Simulation summary

Na3As-type trisodium phosphide; vdW-DF-cx; effective mass of electrons 0.08 m_0
CaPd2Ge2 (I4/mmm); HSE06; calculated bandgap energy 0.00 eV; vs experiment: band gap 0 eV (a metal, no gap)
Re2MoS5Se (Cm, monoclinic); r2SCAN+D3(BJ); reciprocal of the direction-averaged inverse hole effective mass 1.608 m_0
V2CrMo2 (I4mm, tetragonal); r2SCAN+rVV10; electronic density of states near the Fermi level (within about 0.4 eV) 0.665 states/eV per atom; mixing energy relative to V2Cr3 and V2Mo3 in the I4/mmm structure 27.20 meV atom⁻¹
Nb2Al (I4/mcm, tetragonal); rev-vdW-DF2; mean atomic volume 17.2 A^3/atom
ordered LiTa0.5Nb0.5O3 (Imm2, orthorhombic); SOGGA; calculated minimum direct band gap 2.625 eV
GaGe2Sb (I-42d, tetragonal); PBEsol; calculated bandgap energy 0.00 eV
Ag2AuCoO4 (Pm, monoclinic); PBEsol; theoretical density 7.836 g/cm^3; ⟨d_NN⟩ 1.988 angstrom; lattice constant b 5.718 angstrom; c-axis length 5.694 angstrom; β (conventional cell) 108.8 °; average nearest-neighbor distance at the 6-coordinate Ag site 2.476 angstrom
Cu3Ag (P-6m2, hexagonal); PBEsol; formation energy per atom 0.11 eV per atom
Pb2TiNbO6 (P4/mmm, tetragonal); PET-OMat-S (machine-learned potential); incompressibility 173 GPa
Ag5Al (P4/mmm, tetragonal), uniaxial strain ε = -1.5% along [100]; PBEsol; minimum optical phonon frequency ω_min at the Γ point (imaginary modes negative) 57.01 cm-1
SrHfO3 (strontium hafnium oxide) (R-3, rhombohedral); r2SCAN+D3(BJ)-ATM; mean atomic volume 14.7 A^3/atom
HfIrCu (Cmcm, orthorhombic), biaxially strained by -1.6% in the (010) plane; HSE12+SOC; electronic density of states near the Fermi level (within about 0.2 eV) 0.413 states/eV per atom; energy difference ΔE with respect to the unstrained lattice 6.478 meV atom⁻¹; half-trace of the in-plane stress tensor (compression negative) -4.318 GPa
CaPd2Sn (R-3m, rhombohedral); r2SCAN; electronic density of states near the Fermi level (within about 0.2 eV) 0.476 states/eV per atom; mean Fermi velocity ⟨v_F⟩ 7.347 10⁵ m/s; direction-averaged ω_p 6.411 eV; intraband plasma frequency ω_p (E ∥ ab) 7.014 eV; c-axis unscreened plasma energy 4.991 eV; (ρλ)_avg over directions 10.70 10⁻¹⁶ Ω m²
TaPd (P4/mmm); BEEF-vdW; incompressibility 198 GPa
GaB3As3Bi (P3m1, trigonal); HSE06; mean atomic volume 17.4 A^3/atom
Nb2WO8 (Cm, monoclinic); r2SCAN0; calculated bandgap energy 4.13 eV
AuBiO4 (I-4, tetragonal); PET-MAD-S 1.6 (machine-learned potential); mean atomic volume 15.6 A^3/atom
Ga2Al4P3As3 (P3m1, trigonal); mBEEF; reciprocal of the direction-averaged inverse hole effective mass 0.347 m_0
ordered SnS0.5Se0.5 (I4_1/amd, tetragonal); optB88-vdW; minimum optical phonon frequency ω_min at the Γ point (imaginary modes negative) -72.89 cm-1
Al3PAs2 (P3m1, trigonal), ε_biax = +2.4% in the (0001) plane, all other strains zero; r2SCAN; ⟨d_NN⟩ 2.443 angstrom; minimum first-shell distance around As 2.475 angstrom; longest As–neighbour distance in the first coordination sphere 2.484 angstrom
V3Mo (Cmcm, orthorhombic); BLYP; electronic density of states near the Fermi level (within about 0.2 eV) 1.373 states/eV per atom
CaReBr5Cl (P1, triclinic); HSE06 (remark: not the ground state); calculated bandgap energy 2.53 eV
BaRaCaWO6 (F-43m, cubic); PBEsol; minimum optical phonon frequency ω_min at the Γ point (imaginary modes negative) -64.96 cm-1; mean electronic dielectric constant ε_∞ 4.592; direction-averaged n(0) 2.143; n_e − n_o 0.000